DFT results

* rhombohedral SrPd in R-3m, #166: HSE06 hybrid DFT (remark: without LO-TO splitting) maximum zone-center phonon frequency (no LO-TO splitting) 186 cm⁻¹
* wurtzite zinc telluride in P6$_{3}$mc, #186, +1.12% shear strain between [0001] and [1-100]: r2SCAN meta-GGA calculated energy gap 1.83 eV; vs observed: ZnTe (P63mc): band gap = 2.3 eV (nanostructure, micro-photoluminescence of single nanowires at room temperature)
* hexagonal WMo$_{4}$C$_{5}$ in P-6m2, #187: mBEEF calculated energy gap 0.00 eV
* Si3GeS4Se4 in Imm2: rVV10 K$_{0}$ 21 GPa
* orthorhombic CdZnHg$_{2}$STe$_{3}$ in Amm2, #38, -1.6% biaxial strain in the (001) plane: HSE06 hybrid DFT calculated energy gap 0.64 eV
* trigonal Sr$_{3}$Ag$_{2}$Mg$_{2}$P$_{4}$ in P-3m1, #164, +2% biaxial strain in the (10-10) plane, other dimensions held: HSE06 hybrid DFT calculated direct band gap 1.059 eV, E(ε) − E(0) 7.615 meV atom⁻¹, half-trace of the in-plane stress tensor (compression negative) 2.491 GPa
* tetragonal CaAgZnSi$_{2}$ in I-4m2, #119, +3% biaxial strain in the (001) plane, other dimensions held: HSEsol frequency of the lowest Γ-point optical mode (negative values denote imaginary frequencies) 79.80 cm⁻¹
* orthorhombic In$_{3}$Al$_{2}$P$_{2}$As$_{3}$ in Imm2, #44, +3% shear strain between [100] and [001]: DFT (PBEsol) calculated energy gap 0.62 eV